[PBEsol] β-cristobalite SiO2 (Fd-3m, cubic): calculated minimum vertical band gap = 5.480 eV [measured: SiO2 (P42/mnm): optical gap 8.75 eV (single crystal, 290 K, optical absorption threshold)]
[vdW-DF] Zr2ScLiO6 (R3, rhombohedral): calculated minimum vertical band gap = 4.294 eV
[HSE06] Mg2Hg5S5Se2 (Cm): calculated minimum vertical band gap = 0.920 eV, median photon energy of the optical transitions = 4.712 eV
[r²SCAN] PbHgSe2 (Pnma): calculated minimum vertical band gap = 1.022 eV
[HSE06+D3] TiZrHfSe6 (P312, trigonal), (0001) in-plane biaxial strain of +1.5%: calculated minimum vertical band gap = 1.460 eV, E(ε) − E(0) = 4.399 meV/atom, average in-plane stress (tensile positive) = 1.986 GPa
[WC] Sr4GeSeI2 (P2/m) (remark: doubtful: the gap is so narrow that the bands may be crossed or inverted): calculated minimum vertical band gap = 0.135 eV
[PBEsol0] SnCu2S2Te (Imm2, orthorhombic): calculated minimum vertical band gap = 1.618 eV
[HSE06] B2Al5As4P3 (R3m, rhombohedral): calculated minimum vertical band gap = 1.271 eV
[HSEsol] WZnO4 (P2/c, monoclinic), -1% axial strain in the [001] direction: calculated minimum vertical band gap = 4.421 eV
[rSCAN] RhSbS (Pmn21) (remark: doubtful: the gap is so narrow that the bands may be crossed or inverted): calculated minimum vertical band gap = 1.025 eV
[HSE06] Sr2SnO4 (I4/mmm), at 15 GPa: calculated minimum vertical band gap = 5.818 eV [measured: Sr2SnO4 (Cmce) at ambient pressure: optical gap 4.6 eV (roughly, at an unstated temperature, by optical absorption)]
[B3LYP] HgCl2 (Pnma, orthorhombic): calculated minimum vertical band gap = 4.569 eV [measured: band gap 4.4 eV]
[HSE06] AlNaSe2 (I-42d, tetragonal), -0.8% axial strain in the [110] direction: calculated minimum vertical band gap = 3.712 eV, harmonic mean of the directional hole effective masses = 0.620 m_e, E(ε) − E(0) = 0.104 meV/atom, uniaxial normal stress (compression negative) = -0.155 GPa
[LDA] Cs2SeCl2Br4 (I4/mmm, tetragonal): calculated minimum vertical band gap = 2.243 eV
[rSCAN] Al3In3P4As2 (P3m1, trigonal), (0001) in-plane biaxial strain of +1%: calculated minimum vertical band gap = 1.411 eV
[HSE06] stannite ZnCu2SiTe4, (110) in-plane biaxial strain of -3%: calculated minimum vertical band gap = 0.932 eV [measured: unstrained ZnCu2SiTe4 (tetragonal, I-42m): band gap 1.47 eV]
[HSE06+D3] Al6Se5S (P3m1, trigonal), (0001) in-plane biaxial strain of -3%: calculated minimum vertical band gap = 3.254 eV, harmonic mean of the directional hole effective masses = 0.684 m_e, E(ε) − E(0) = 18.27 meV/atom, average in-plane stress (tensile positive) = -4.054 GPa
[HSE06] scheelite-type ZrSiO4, +1.5% (110) biaxial strain, out-of-plane dimension fixed: calculated minimum vertical band gap = 6.027 eV, harmonic mean of the directional hole effective masses = 1.619 m_e, E(ε) − E(0) = 6.904 meV/atom, average in-plane stress (tensile positive) = 7.824 GPa
[sX-LDA] TiFe4Si3 (P4/mmm, tetragonal): calculated minimum vertical band gap = 0.626 eV
[GFN1-xTB (tight binding)] Si (C2/m, monoclinic), (010) in-plane biaxial strain of +1.2%: calculated minimum vertical band gap = 0.593 eV [measured: unstrained Si (Fd-3m): smallest direct gap 3.4 eV (300 K)]
[HSE06+D3(BJ)] C12H6Te6 (C2/c, monoclinic): calculated minimum vertical band gap = 1.542 eV, harmonic mean of the directional hole effective masses = 0.889 m_e
[DD-RSH-CAM] Cu2KRb3Sb2 (Pm, monoclinic), -1.2% axial strain in the [100] direction: calculated minimum vertical band gap = 2.072 eV
[HSE06] Sn2PbSr3O9 (P-3m1, trigonal): calculated minimum vertical band gap = 2.267 eV
[LDA] SnGeSe2 (Pm, monoclinic), -1.5% axial strain in the [010] direction: calculated minimum vertical band gap = 0.806 eV
[HSE06] SrGeCl6 (R-3m, rhombohedral) (remark: doubtful: it relaxed to a cell whose proportions differ from the given one's by over 8%): calculated minimum vertical band gap = 3.523 eV, elastic stiffness constant C11 = 2.96 GPa, elastic stiffness constant C12 = 1.24 GPa, elastic stiffness constant C13 = 4.74 GPa, elastic stiffness constant C33 = 60.97 GPa, elastic stiffness constant C44 = 3.21 GPa
[HSE06+D3(BJ)] C9H7As3 (P-1), at 2 GPa: calculated minimum vertical band gap = 1.059 eV
[r²SCAN] rocksalt AlN, -0.75% axial strain in the [001] direction: calculated minimum vertical band gap = 6.647 eV [measured: AlN (F-43m): smallest direct gap 5.93 eV (film, spectroscopic ellipsometry)]
[HSE06] GaAl3Sr2Se8 (Pm, monoclinic): calculated minimum vertical band gap = 3.765 eV
[r²SCANh] Al2ZnO4 spinel (Fd-3m, cubic), (111) in-plane biaxial strain of +1.2%: calculated minimum vertical band gap = 5.440 eV
[HSE06] Sn4Ge4SeSTe6 (Pm, monoclinic): calculated minimum vertical band gap = 0.685 eV
[HSE06] antifluorite Rb2O, at a pressure of 1 GPa: calculated minimum vertical band gap = 3.487 eV
[HISS] C14H24Sn2 (C2/m): calculated minimum vertical band gap = 6.162 eV, harmonic mean of the directional hole effective masses = 2.663 m_e